Computed values

formula	space group	case	functional	remark	result	lab value
cubic LuH<sub>2</sub>	-	-	r2SCAN	-	density of states within about 0.2 eV of the Fermi level 0.180 states/eV per atom; mean Fermi velocity 7.737 10⁵ m/s	-
Hf2NbTa2C5	Imm2	+1.5% shear strain between [100] and [001]	PET-OMAD-S (machine-learned potential)	-	energy relative to the unstrained cell 1.950 meV/atom; shear stress 3.651 GPa	-
NbAl5	P6322	-	PBEsol	doubtful	density of states within about 0.4 eV of the Fermi level 0.505 states/eV per atom	-
Sr<sub>3</sub>Hf<sub>2</sub>SnO<sub>9</sub>	P4/mmm	+5.4% shear strain between [110] and [001]	RPBE	-	calculated band gap 2.6 eV	-
TaPbSe2S2	-	sheet	PBEsol	doubtful	work function 5.6 eV	-
NbMo<sub>3</sub>	C2/m	R-3m order	PBEsol	-	density of states within about 0.4 eV of the Fermi level 0.528 states/eV per atom; energy relative to the P2/m order -0.827 meV/atom	-
ScBN<sub>2</sub>	Cm	-	rev-vdW-DF2	-	formation energy -1.2 eV per atom	-
ZrSn<sub>5</sub>N<sub>8</sub>	F-43m	-	PET-OMAD-S (machine-learned potential)	-	bulk modulus 179 GPa	-
Mo12Pt2AgAl	P2/m	-	SCAN	-	volume 15 Å³ per atom	-
Mg<sub>5</sub>CdO<sub>6</sub>	C2/m	+1.5% biaxial strain in the (001) plane	LDA	-	calculated smallest direct gap 2.722 eV	-
double perovskite Ba<sub>2</sub>CaWO<sub>6</sub>	Fm-3m	+1.6% biaxial strain in the (001) plane	PBEsol	-	energy relative to the unstrained cell 5.752 meV/atom; mean in-plane stress, positive in tension 4.025 GPa	-
beta-WSi<sub>2</sub>	-	-1% biaxial strain in the (11-20) plane	r²SCAN+rVV10	-	volume 13 Å³ per atom	unstrained WSi2 (I4/mmm): volume = 13.48 Å³/atom (diffraction)
BaPbHf<sub>2</sub>O<sub>6</sub>	P4/mmm	-0.8% biaxial strain in the (001) plane	PBEsol	-	mean electron effective mass 0.64 electron masses	-
Nb<sub>2</sub>VN<sub>3</sub>	C2/m	+1% biaxial strain in the (001) plane	r2SCAN	-	longest distance from Nb to its first shell of neighbours 2.239 Å; strain normal to the (001) plane -0.632 %	-
CrSi2-type WAl2	P6222	-	r2SCAN	doubtful: the cell is unstable against strain in DFT	elastic constant C11 305.2 GPa; elastic constant C12 94.15 GPa; elastic constant C13 87.74 GPa; elastic constant C33 401.9 GPa; elastic constant C44 -171.2 GPa	-
rock-salt AlN	-	-1% biaxial strain in the (111) plane	GW (G₀W₀@PBE)	-	calculated smallest direct gap 7.409 eV	AlN (F-43m): smallest direct gap = 5.93 eV (film, spectroscopic ellipsometry)
Al2GaN3	P3m1	-	CHGNet 0.3.0 (machine-learned potential)	-	volume 11 Å³ per atom	-
Cs2SnCdI6	P4/m	-	PET-OMat-S (machine-learned potential)	-	formation energy -1.1 eV per atom	-
Hf3NbO8	Amm2	+1.5% biaxial strain in the (001) plane	PBE	doubtful	density of states within about 0.4 eV of the Fermi level 0.299 states/eV per atom	-
CuAlOSe	Pmm2	-	PBE+D3(BJ)	-	density 4.176 g/cm³; mean distance to the nearest neighbour 2.035 Å; lattice constant a 2.921 Å; lattice constant b 4.020 Å; lattice constant c 6.281 Å; mean distance from the Cu site to its 4 nearest neighbours 2.547 Å	-
YbO	Fm-3m	-	PBE	4f levels left out	calculated smallest direct gap 3.617 eV	YbO (Fm-3m): band gap = 0.25 eV (film, optical absorption)
zinc-blende AlAs	F-43m	-	WC	-	volume 23 Å³ per atom	volume = 22.67 Å³/atom (diffraction)
Pd3Pt5	I4/mmm	-	EAM (force field)	-	shear modulus (Hill average) 64.81 GPa; Young's modulus (Hill average) 180.4 GPa; elastic constant C11 375.9 GPa; elastic constant C12 210.1 GPa; elastic constant C13 249.5 GPa; elastic constant C33 335.7 GPa	-
TaVN<sub>2</sub>	P-6	+1.5% uniaxial strain along [1-100]	LAK	-	density of states within about 0.4 eV of the Fermi level 0.246 states/eV per atom	-
NiIn<sub>4</sub>	Ccce	+1% biaxial strain in the (001) plane	PBEsol	-	volume 22 Å³ per atom	-
ScInN2	Pmm2	+1.5% biaxial strain in the (001) plane, other dimensions held	PBE	-	calculated smallest direct gap 1.374 eV	-
NiFeCo	I4mm	-	MACE-MPA-0 (machine-learned potential)	-	volume 11 Å³ per atom	-
ordered W<sub>0.5</sub>Mo<sub>0.5</sub>S<sub>0.5</sub>TeSe<sub>0.5</sub>	Pmn2<sub>1</sub>	+3.6% biaxial strain in the (010) plane	PBE+D3(BJ)	-	volume 23 Å³ per atom	-
K<sub>4</sub>CdP<sub>2</sub>	R-3m	-	MS2	-	mean electron effective mass 0.29 electron masses	-
Cu2S	Pn-3m	-	PET-OMAD-S (machine-learned potential)	-	elastic constant C11 68.58 GPa; elastic constant C12 78.18 GPa; elastic constant C44 -7.67 GPa	-
TiMoNb<sub>3</sub>Ru<sub>5</sub>	Pm	+3% uniaxial strain along [100], other dimensions held	PBE	-	density of states within about 0.2 eV of the Fermi level 0.751 states/eV per atom; energy relative to the unstrained cell 14.89 meV/atom; uniaxial stress, positive in tension 9.770 GPa	-
alpha-GeSe	Pnma	-	LDA	doubtful: it relaxed to a cell whose proportions differ from the given one's by over 8%	volume 21 Å³ per atom	volume = 22.91 Å³/atom (diffraction)